DFT results

lead diiodide (PbI₂) (space group Cmce, #64), 2D sheet, 3-layer-thick film by HSE06@PBE -> theoretical band gap 2.98 eV [observed: PbI2 (R-3m): band gap 2.8 eV (film, 2 layers, scanning tunnelling spectroscopy)]
SnPtS₄ (space group P2/m, #10) by HSE06@PBE -> theoretical band gap 1.32 eV
cassiterite (stannic oxide), (1 0 0) surface plane, t_film = 12.1 Å by HSE -> theoretical band gap 2.73 eV [observed: SnO2 (P42/mnm): band gap 3.6 eV (n-type)]
Ga₂AsN (space group Cm, #8) by GGA-PBEsol -> theoretical band gap 0.41 eV
ZnSiSb2 (space group P3m1), (11-20) surface, 4.3 Å film by DFT-LDA -> theoretical band gap 0.84 eV
IrGa3 (space group P42/mnm) by DFT-LDA -> theoretical band gap 0.00 eV
Ga₄AlPAs₄(0 1 0) surface (space group Cm, #8), t_film = 6.0 Å by GGA-PBEsol -> theoretical band gap 0.19 eV
wurtzite magnesium telluride(101̄0) surface, t_film = 11.9 Å by HSE06@PBE -> theoretical band gap 3.29 eV [observed: bulk MgTe (β, wurtzite, P63mc): band gap 3.49 eV (direct)]
sodium indate (NaInO₂) (space group R3̄m, #166), (101̄0) surface plane, t_film = 3.8 Å by GGA-PBE -> theoretical band gap 0.00 eV [observed: bulk NaInO2 (R-3m): band gap 3.9 eV (powder)]
alpha-germanium monoselenide, 2D sheet, 3-layer-thick film by DFT-LDA -> theoretical band gap 0.86 eV [observed: GeSe (Pnma): band gap 1.26 eV (nanostructure, 4 layers, diffuse reflectance)]
ScInN₂(1 1 0) surface (space group P4/mmm, #123), t_film = 9.1 Å by HSE -> theoretical band gap 0.79 eV
Be₂TeSe (space group Cm, #8) by GGA-PBE -> theoretical band gap 2.16 eV